At the r²SCAN level, Ru3LaB2 (P6/mmm, #191) shows a density of states within about 0.2 eV of the Fermi energy of 0.664 states/eV per atom.
According to TM, SnPd2Ag3 (C2, #5) (under an applied pressure of 7.5 GPa) has a density of states within about 0.2 eV of the Fermi energy of 0.335 states/eV per atom.
At the TM level, InNiPtMg (F-43m, #216) (under an applied pressure of 8 GPa) shows a density of states within about 0.2 eV of the Fermi energy of 0.494 states/eV per atom and a mean carrier speed at the Fermi energy of 6.823 10⁵ m/s.
According to r2SCAN+SOC, Pd2ZrLi (P63/mmc, #194) has a density of states within about 0.2 eV of the Fermi energy of 0.469 states/eV per atom.
According to HSE06+D3(BJ), GaAuSeTe (R3m, #160) (cell parameters taken from TlGaSeTe) has a density of states within about 0.2 eV of the Fermi energy of 0.357 states/eV per atom.
According to DFT-LDA, Cu4KS3 (P4/mmm, #123) ((001) in-plane biaxial strain of +1%) has a density of states within about 0.2 eV of the Fermi energy of 0.496 states/eV per atom.
Experimentally, unstrained FeAl (Pm-3m) has an ordered moment of 0 μB (for Fe). According to r²SCAN, FeAl (Pm-3m) (+4.5% shear strain between [001] and [110]) has a density of states within about 0.2 eV of the Fermi energy of 0.886 states/eV per atom, a mean carrier speed at the Fermi energy of 2.891 10⁵ m/s, a spin polarisation of the electronic states near the Fermi level of -80.93 %, a maximum site-projected spin moment of 0.921 μ_B, a strain-induced change in total energy of 6.035 meV atom⁻¹ and a τ of 4.270 GPa.
According to PBEsol+SOC, Ga2HgRhSr (P4/mmm, #123) has a density of states within about 0.2 eV of the Fermi energy of 0.571 states/eV per atom.
At the HSE level, Ag2PtTi (P21/m, #11) (cell parameters taken from TiPtCo2) shows a density of states within about 0.2 eV of the Fermi energy of 0.425 states/eV per atom.
At the optPBE-vdW level, TiNbPd8 (P4/m) (at 4 GPa) shows a density of states within about 0.2 eV of the Fermi energy of 0.875 states/eV per atom.
According to HSE, HgSn2Pb2Te5 (P1, #1) has a density of states within about 0.2 eV of the Fermi energy of 0.161 states/eV per atom.
At the DFT-LDA level, Ni3Pt2CoFe2 (Pmmm, #47) (-2.25% uniaxial deformation along [100]) shows a density of states within about 0.2 eV of the Fermi energy of 0.798 states/eV per atom, a spin polarisation of the electronic states near the Fermi level of -40.84 % and a maximum site-projected spin moment of 2.836 μ_B.
At the BEEF-vdW level, Ni3Co3Fe (R3m, #160) shows a density of states within about 0.2 eV of the Fermi energy of 1.173 states/eV per atom, a spin polarisation of the electronic states near the Fermi level of -73.32 % and a maximum site-projected spin moment of 2.462 μ_B.
According to HSE, InCu3AuPd (P3m1, #156) has a density of states within about 0.2 eV of the Fermi energy of 0.267 states/eV per atom.
At the r²SCAN level, W3Si2 (P4/mbm, #127) ((001) in-plane biaxial strain of -2%) shows a density of states within about 0.2 eV of the Fermi energy of 0.468 states/eV per atom and a mean biaxial stress (tension positive) of -7.218 GPa.
At the TPSS level, AuTa2 (I4/mmm, #139) shows a density of states within about 0.2 eV of the Fermi energy of 0.600 states/eV per atom and a mean carrier speed at the Fermi energy of 5.688 10⁵ m/s.
According to DFT-LDA, Y3Sc3C2 (C2/m) (C2/m order with 61% unlike pairs) has a density of states within about 0.2 eV of the Fermi energy of 1.292 states/eV per atom.
At the optB88-vdW level, Pd3Ti2 (Cmcm, #63) shows a density of states within about 0.2 eV of the Fermi energy of 0.850 states/eV per atom.
At the r2SCAN+SOC level, CrSc3N (Pm-3m, #221) (remark: not the ground state) shows a density of states within about 0.2 eV of the Fermi energy of 0.522 states/eV per atom, a maximum site-projected spin moment of 4.073 μ_B and a largest absolute orbital contribution to an atom's magnetic moment of 0.016 μ_B.
According to GGA-PBEsol, V2NbTiN4 (P4/mmm, #123) ((110) in-plane biaxial strain of +1%) has a density of states within about 0.2 eV of the Fermi energy of 0.712 states/eV per atom, a strain-induced change in total energy of 3.911 meV atom⁻¹ and a mean biaxial stress (tension positive) of 6.784 GPa.
According to r²SCAN, V4Ti3Nb2 (P-3m1, #164) has a density of states within about 0.2 eV of the Fermi energy of 1.197 states/eV per atom.
At the DFT-LDA level, TaPt2S6 (C2/m, #12) shows a density of states within about 0.2 eV of the Fermi energy of 0.580 states/eV per atom.
In experiments on Fe3Ge (Pm-3m), the ordered moment is 2.2 μB (for Fe, by magnetisation measurements). At the DFT-LDA level, Fe3Ge (Pm-3m, #221) shows a density of states within about 0.2 eV of the Fermi energy of 1.174 states/eV per atom, a mean carrier speed at the Fermi energy of 1.862 10⁵ m/s, a spin polarisation of the electronic states near the Fermi level of -41.88 % and a maximum site-projected spin moment of 1.845 μ_B.
At the OFR2 level, TaRuCoGa (F-43m) (-1% biaxial strain in the (111) plane) shows a density of states within about 0.2 eV of the Fermi energy of 0.370 states/eV per atom, a mean carrier speed at the Fermi energy of 3.327 10⁵ m/s, a spin polarisation of the electronic states near the Fermi level of 98.64 %, a maximum site-projected spin moment of 0.912 μ_B, a strain-induced change in total energy of 4.211 meV atom⁻¹ and a mean biaxial stress (tension positive) of -4.431 GPa.